DFT results

Within DFT-r2SCAN, Ca6NiRhCu2 [Pm] is found to have an atomic volume of 25.0 Å3/atom.
HfGa2 [Cmmm] was studied in PET-OMat-S (machine-learned potential), where its atomic volume equals 17.7 Å3/atom. In experiments on HfGa2 (I41/amd), the volume is 17.36 Å³/atom (diffraction).
Within DFT-r2SCAN, Ti4C2SSe [P-6m2] is found to have an atomic volume of 12.9 Å3/atom.
Sr3Zn6Al3Si2Ge [C2] was studied in DFT-r2SCAN, where its atomic volume equals 19.7 Å3/atom.